PBEsol gives Ni$_{3}$Cs$_{2}$P$_{2}$Cl$_{2}$ [Fmm2, orthorhombic] (at 2 GPa) a unit-cell parameter a of 5.984 Å, a lattice parameter b of 13.17 Å, a unit-cell parameter c of 10.21 Å, a density of 4.746 g/cm3, an average nearest-neighbour interatomic distance of 2.458 Å and a Cl-site bond length averaged over the 3 nearest neighbours of 2.287 Å.
PBEsol predicts that LaAgTa$_{2}$O$_{7}$ (lanthanum silver tantalum oxide) [I$\bar{4}$m2, tetragonal] has a unit-cell parameter a of 3.880 Å, a unit-cell parameter c of 21.18 Å, a density of 7.505 g/cm3, an average nearest-neighbour interatomic distance of 2.030 Å, a smallest first-neighbour distance of silver of 2.314 Å and a maximum distance from Ag to its first-shell neighbors of 2.314 Å.
As measured, unstrained Cr2Te3 (P-31c) has a density of 7 g/cm³. PBEsol predicts that Cr$_{2}$Te$_{3}$ (chromium telluride) [R$\bar{3}$, rhombohedral] (+0.5% biaxial strain in the (11-20) plane) has a unit-cell parameter a of 6.787 Å, a unit-cell parameter c of 18.01 Å, a density of 6.780 g/cm3, an average nearest-neighbour interatomic distance of 2.685 Å, a smallest first-neighbour distance of chromium of 2.679 Å and a maximum distance from Cr to its first-shell neighbors of 3.078 Å.
PBEsol gives a freestanding sheet of ordered SnS$_{0.5}$Se$_{1.5}$ a unit-cell parameter a of 3.765 Å, a lattice parameter b of 6.514 Å, an average nearest-neighbour interatomic distance of 2.647 Å and a thickness d from the bottommost to the topmost atom of 3.209 Å.
As measured, NbO2 (P42/mnm) has a = 4.846, c = 3.031 Å (rutile, high-temperature form) and a density of 5.9 g/cm³ (rutile type). LDA gives rutile NbO$_{2}$ [P4$_{2}$/mnm, tetragonal] a unit-cell parameter a of 4.862 Å, a unit-cell parameter c of 2.862 Å, a density of 6.132 g/cm3, an average nearest-neighbour interatomic distance of 1.989 Å and a minimum pair distance r$_{min}$ around Nb sites of 1.989 Å.
PBEsol gives ZrRuBi [P-62m] (at 8 GPa) a unit-cell parameter a of 6.811 Å, a unit-cell parameter c of 4.211 Å, a density of 11.82 g/cm3, an average nearest-neighbour interatomic distance of 2.740 Å, a smallest first-neighbour distance of ruthenium of 2.648 Å and a maximum distance from Ru to its first-shell neighbors of 3.302 Å.
PBEsol predicts that Au$_{3}$RbPI [P3m1, trigonal] has a unit-cell parameter a of 5.872 Å, a unit-cell parameter c of 6.239 Å, a density of 7.436 g/cm3 and an average nearest-neighbour interatomic distance of 2.591 Å.
PBEsol gives intermetallic CoNi$_{2}$Al$_{3}$ [P4/mmm, tetragonal] a unit-cell parameter a of 2.828 Å, a unit-cell parameter c of 8.733 Å, a density of 6.116 g/cm3, an average nearest-neighbour interatomic distance of 2.469 Å, a smallest first-neighbour distance of nickel of 2.477 Å and a maximum distance from Ni to its first-shell neighbors of 2.483 Å.
PBE+D3(BJ) predicts that HfSSe [P2/m, monoclinic] has a unit-cell parameter a of 5.942 Å, a lattice parameter b of 3.662 Å, a unit-cell parameter c of 6.327 Å, a density of 6.986 g/cm3, an average nearest-neighbour interatomic distance of 2.585 Å and an angle between the a and c axes of the conventional cell of 91.16 °.
PBE gives GaIn$_{2}$AsSb$_{2}$ [P3m1, trigonal] (at 3 GPa) a unit-cell parameter a of 4.400 Å, a unit-cell parameter c of 10.79 Å, a density of 5.668 g/cm3, an average nearest-neighbour interatomic distance of 2.642 Å, a smallest first-neighbour distance of gallium of 2.634 Å and a maximum distance from Ga to its first-shell neighbors of 2.673 Å.
PBE predicts that NdFe2Hg4 [Pmn21] has a unit-cell parameter a of 4.787 Å, a lattice parameter b of 18.51 Å and a unit-cell parameter c of 6.828 Å.
r2SCAN predicts that Sn$_{2}$GeN$_{4}$ [P2$_{1}$/m, monoclinic] has a unit-cell parameter a of 8.539 Å, a lattice parameter b of 3.309 Å, a unit-cell parameter c of 8.608 Å, a density of 5.723 g/cm3, an average nearest-neighbour interatomic distance of 1.920 Å and an angle between the a and c axes of the conventional cell of 119.1 °.
PBE predicts that ordered Na$_{0.5}$Li$_{0.5}$C [Imm2, orthorhombic] (+3% biaxial strain in the (010) plane) (remark: doubtful) has a unit-cell parameter a of 4.162 Å, a smallest first-neighbour distance of lithium of 2.257 Å and a maximum distance from Li to its first-shell neighbors of 2.257 Å.
PBE gives intermetallic MgAl [R$\bar{3}$m, rhombohedral] a unit-cell parameter a of 3.059 Å, a unit-cell parameter c of 14.45 Å, a density of 2.182 g/cm3, an average nearest-neighbour interatomic distance of 2.986 Å and a minimum pair distance r$_{min}$ around Al sites of 2.986 Å.
PBEsol gives Mn2Co3Ni3 [Pmm2] a unit-cell parameter a of 3.460 Å, a lattice parameter b of 4.902 Å, a unit-cell parameter c of 4.907 Å, a density of 9.233 g/cm3, an average nearest-neighbour interatomic distance of 2.424 Å and a smallest first-neighbour distance of nickel of 2.421 Å.
PBEsol predicts that ordered Ga$_{0.75}$Al$_{0.25}$As [Pmm2, orthorhombic] (+2% biaxial strain in the (100) plane) has a unit-cell parameter a of 3.968 Å, a lattice parameter b of 8.185 Å, a unit-cell parameter c of 5.769 Å, a density of 4.749 g/cm3, an average nearest-neighbour interatomic distance of 2.466 Å and a smallest first-neighbour distance of gallium of 2.465 Å.
PBE+D3(BJ) gives WMoP2Cl2 [P-6m2] a unit-cell parameter a of 3.007 Å, a unit-cell parameter c of 12.85 Å, a density of 6.810 g/cm3, an average nearest-neighbour interatomic distance of 2.496 Å, a smallest first-neighbour distance of phosphorus of 2.466 Å and a maximum distance from P to its first-shell neighbors of 2.466 Å.
PBEsol gives Ti$_{5}$C$_{2}$N$_{3}$ [I4/mmm, tetragonal] (-1% biaxial strain in the (110) plane) a unit-cell parameter a of 2.988 Å, a unit-cell parameter c of 20.98 Å, a density of 5.414 g/cm3, an average nearest-neighbour interatomic distance of 2.093 Å, a smallest first-neighbour distance of carbon of 2.088 Å and a maximum distance from C to its first-shell neighbors of 2.128 Å.
LDA gives ordered Sn$_{0.5}$Ge$_{0.25}$Si$_{0.25}$ [Pmm2, orthorhombic] (+1% biaxial strain in the (001) plane) a unit-cell parameter a of 4.235 Å, a lattice parameter b of 4.295 Å, a unit-cell parameter c of 5.980 Å, a density of 5.162 g/cm3, an average nearest-neighbour interatomic distance of 2.539 Å and a smallest first-neighbour distance of silicon of 2.472 Å.
PBE predicts that V$_{2}$NbTa$_{2}$C$_{5}$ (vanadium niobium tantalum carbide) [Cm, monoclinic] has a unit-cell parameter a of 10.28 Å, a lattice parameter b of 3.094 Å, a unit-cell parameter c of 7.580 Å, a density of 9.768 g/cm3, an average nearest-neighbour interatomic distance of 2.124 Å and an angle between the a and c axes of the conventional cell of 119.5 °.
PBEsol predicts that Ti$_{2}$HfGeO$_{8}$ [Pmm2, orthorhombic] has a unit-cell parameter a of 3.787 Å, a lattice parameter b of 3.793 Å, a unit-cell parameter c of 9.873 Å, a density of 5.559 g/cm3 and an average nearest-neighbour interatomic distance of 1.933 Å.
When Sn4Au (Ccce) is measured, a = 6.547, b = 11.757, c = 6.496 Å (X-ray diffraction, on the paper's own axes). When unstrained Sn4Au (η, PtSn4 type, Aea2) is measured, the density is 9.2 g/cm³. r2SCAN gives η-Sn$_{4}$Au [Ccce, orthorhombic] (-0.5% biaxial strain in the (001) plane) a unit-cell parameter a of 6.460 Å, a lattice parameter b of 11.98 Å, a unit-cell parameter c of 6.560 Å, a density of 8.791 g/cm3, an average nearest-neighbour interatomic distance of 2.887 Å and a smallest first-neighbour distance of tin of 2.887 Å.
Experimentally, ZnWO4 (P2/c) has a = 4.699, b = 5.729, c = 4.937 Å (single crystal, 293 K, single-crystal X-ray diffraction, on the paper's own axes). Experimentally, unstrained ZnWO4 (P2/c) has a density of 7.87 g/cm³. PBE gives ZnWO$_{4}$ (zinc tungsten oxide) [P2/c, monoclinic] (+1% uniaxial strain along [010]) a unit-cell parameter a of 4.727 Å, a lattice parameter b of 5.877 Å, a unit-cell parameter c of 4.964 Å, a density of 7.544 g/cm3, an average nearest-neighbour interatomic distance of 1.893 Å and a smallest first-neighbour distance of zinc of 2.070 Å.
PBEsol predicts that InAgKCsCl$_{6}$ [I$\bar{4}$m2, tetragonal] has a unit-cell parameter a of 7.302 Å, a unit-cell parameter c of 10.32 Å, a density of 3.666 g/cm3 and an average nearest-neighbour interatomic distance of 2.760 Å.